Computed values

Q: What does PBEsol give for Ba4BiO6 (R-3c)?
A: The lowest optical phonon at the zone centre (negative if imaginary) is -235.2 cm⁻¹.

Q: What does r2SCAN give for rhombohedral Mg2CdCo4O7 (magnesium cadmium cobalt oxide) (#160)?
A: The largest spin moment on one atom is 2.630 μB.

Q: What does HSE06 give for orthorhombic ordered In0.875Al0.125Sb (#38) (-2% uniaxial strain along [010])?
A: The calculated band gap is 0.47 eV.

Q: What does PET-MAD-S 1.6 (machine-learned potential) give for antiperovskite Li3SeH?
A: The formation energy is -0.99 eV/atom.

Q: What does SCAN+rVV10 give for trigonal TaMo2Se4Te2 (#156)?
A: The density of states within about 0.2 eV of the Fermi level is 0.504 states/eV per atom.

Task: estimate the BEEF-vdW result for tetragonal AlGeTaO6 (#102) (+3% uniaxial strain along [001]).
Answer: electron effective mass 0.74 m_e

Q: What does HSE06+D3(BJ) give for triclinic C15H10O2 (#2) (at 0.5 GPa) (remark: doubtful: the cell isn't fully relaxed)?
A: The calculated band gap is 2.47 eV.

Task: estimate the vdW-DF2 result for monoclinic Li3NiH6 (lithium nickel hydride) (#12).
Answer: density of states within about 0.2 eV of the Fermi level 0.179 states/eV per atom

Task: estimate the evGW0@r2SCAN result for orthorhombic GeSi5 (#21) (+1.5% biaxial strain in the (001) plane).
Answer: calculated band gap 0.87 eV

Q: What does mBEEF give for cubic intermetallic MnAgCuAl (#216) (-2% biaxial strain in the (001) plane)?
A: The density of states within about 0.2 eV of the Fermi level is 0.344 states/eV per atom, the mean Fermi velocity is 7.995 10⁵ m/s, the spin polarisation near the Fermi level is -24.54 % and the largest spin moment on one atom is 3.965 μB.

Task: estimate the PBEsol result for rhombohedral Ni3Te4 (nickel telluride) (#166).
Answer: density of states within about 0.2 eV of the Fermi level 0.703 states/eV per atom

Q: What does r2SCAN give for monoclinic intermetallic Ni2Cu3Pt3Al2 (#6) (on the lattice of Ni2Cu3Ag3Al2) (remark: doubtful: the result may have an error that comes from the set-up or the analysis)?
A: The mean distance from the Pt site to its first shell of neighbours is 2.753 Å.

Q: What does PET-OMat-S (machine-learned potential) give for Nb7Co6 mu phase (+1% uniaxial strain along [11-20])?
A: The volume is 14.5 Å³/atom.

Q: What does r2SCAN give for orthorhombic intermetallic Pt5Ag3 (#38) (+1% biaxial strain in the (001) plane)?
A: The volume is 16.0 Å³/atom.

Q: What does MACE-MPA-0 (machine-learned potential) give for Sr4Bi2O (I4mm) (remark: doubtful)?
A: The shear modulus (Hill average) is 25.75 GPa, the Young's modulus (Hill average) is 63.66 GPa, the elastic constant C11 is 79.18 GPa, the elastic constant C12 is 20.74 GPa, the elastic constant C13 is 21.24 GPa and the elastic constant C33 is 76.67 GPa.

Q: What does r2SCAN give for AgRuNi2C (P4/mmm) (on the lattice of MgRuNi2C)?
A: The density of states within about 0.2 eV of the Fermi level is 1.011 states/eV per atom, the shear modulus (Hill average) is 91.88 GPa, the Young's modulus (Hill average) is 245.0 GPa, the elastic constant C11 is 375.8 GPa, the elastic constant C12 is 189.2 GPa and the elastic constant C13 is 143.0 GPa.

In the lab, C6H3F3 (C2/c) at ambient pressure shows a volume of 11.65 Å³/atom (233 K, diffraction).
Task: estimate the HSE06+D3(BJ) result for monoclinic C6H3F3 (#15) (at 4.5 GPa).
Answer: volume 8.9 Å³/atom

Task: estimate the HSE06 result for cubic intermetallic Ag7Pb (#225).
Answer: volume 19.0 Å³/atom

Q: What does AM05 give for rhombohedral Mg2AlBiO6 (magnesium aluminum bismuth oxide) (#146)?
A: The volume is 10.8 Å³/atom.

Q: What does rMS-RPBEl give for Mg2CdI6 (C2/m) (at 2 GPa) (remark: doubtful)?
A: The hole mass (harmonic mean over directions) is 0.890 m_e.

Measurements on unstrained SiSe2 (phase not stated) find a band gap of 2.4 eV.
Task: estimate the PBEsol+D3(BJ) result for trigonal silicon(IV) selenide (SiSe2) (#164) (+2.25% biaxial strain in the (0001) plane).
Answer: calculated band gap 0.57 eV

Q: What does PET-OMat-S (machine-learned potential) give for tetragonal Sr2CoO2ClI (#107)?
A: The elastic constant C44 is 9.79 GPa, the Poisson's ratio (Hill average) is 0.267, the longitudinal speed of sound in a polycrystal is 3.573 km/s, the transverse speed of sound in a polycrystal is 2.015 km/s and the elastic Debye temperature is 239.5 K.

Task: estimate the LDA result for monoclinic Ga2Al6P6BiSb (#8) (at 0.5 GPa) (remark: doubtful: the average over energy may be far from the value at the Fermi level itself, and can even change the other way).
Answer: density of states within about 0.4 eV of the Fermi level 0.111 states/eV per atom

Task: estimate the rVV10 result for C2H10N2O5 (P21212) (at 8 GPa).
Answer: electron effective mass 1.49 m_e

Task: estimate the MACE-MPA-0 (machine-learned potential) result for tetragonal Ti4NbN5 (titanium niobium nitride) (#139).
Answer: volume 9.8 Å³/atom

Task: estimate the r2SCAN result for monoclinic Cu4Al2InBS8 (#5).
Answer: electron effective mass 0.25 m_e

Task: estimate the MACE-MPA-0 (machine-learned potential) result for orthorhombic intermetallic MnAu2Ga (#47) (remark: doubtful: it relaxed to a cell whose proportions differ from the given one's by over 8%).
Answer: bulk modulus 97 GPa

Task: estimate the r2SCAN result for monoclinic WAsS5 (#15) (on the lattice of WPS5).
Answer: mean distance to the nearest neighbour 2.231 Å and mean distance from the As site to its 4 nearest neighbours 2.201 Å

Q: What does HISS give for tetragonal intermetallic Ti2Cu3 (#139) (-0.5% biaxial strain in the (001) plane)?
A: The calculated band gap is 0.00 eV.

Q: What does PBEsol give for TaW5Mo4 (P4/mmm)?
A: The formation energy is -0.04 eV/atom.

Q: What does M06-SX give for CrInTe4 (P2/m) (-4.5% uniaxial strain along [010], other dimensions held)?
A: The largest spin moment on one atom is 3.301 μB.

Task: estimate the r2SCAN result for tetragonal intermetallic Zr3RuZn2 (#139) (I4/mmm order with 56% unlike pairs).
Answer: volume 18.0 Å³/atom